DFT results

formula	space group	method	result	measured
monoclinic iron(II) fluoride (FeF₂)	C2/m	r2SCAN+U	mean atomic volume 12.7 Å³ per atom	FeF2 (P42/mnm): volume 12.16 Å³/atom (diffraction)
orthorhombic CoHfTiO₅	Cmc2₁	DFT (PBE)	heat of formation -2.57 eV per atom	-
tetragonal thorium oxysulfide (ThOS)	P4/nmm	HSE06 hybrid DFT	calculated energy band gap 2.02 eV	band gap 2.22 eV (single crystal, single-crystal optical absorption)
monoclinic cesium chromium tribromide (CsCrBr₃)	P2₁/c	r2SCAN+rVV10	mean atomic volume 32.3 Å³ per atom	CsCrBr3 (P63mc): volume 32.44 Å³/atom (diffraction)
tetragonal CrNpO₆	P4₂/m	DFT (PBEsol)	mass density 3.99 g/cc; total DOS at the Fermi energy 0.92 per eV per atom	-
MnTlSb	P4/nmm	r2SCAN meta-GGA	heat of formation -0.15 eV per atom	-
orthorhombic Ti₂N₂IBr	Pmm2	r2SCAN meta-GGA	mean atomic volume 20.3 Å³ per atom	-
orthorhombic Zr₃Rh₂IrBi₃	Imm2	r2SCAN meta-GGA	r2SCAN high-frequency relative permittivity 17.27	-
monoclinic Li₂Be(CO₃)₂	C2	PBE0	heat of formation -1.93 eV per atom	-
monoclinic AgSn₂SbSe₄	C2/m	HSEsol	mean atomic volume 24.6 Å³ per atom	-
LiNi3H4	I4/mmm	r2SCAN meta-GGA	mass density 6.22 g/cc; cohesive energy of the solid 3.24 eV per atom; total DOS at the Fermi energy 0.288 per eV per atom	-
tetragonal TiBe₂Si₂	P4/mmm	r2SCAN meta-GGA	heat of formation 0.00 eV per atom	-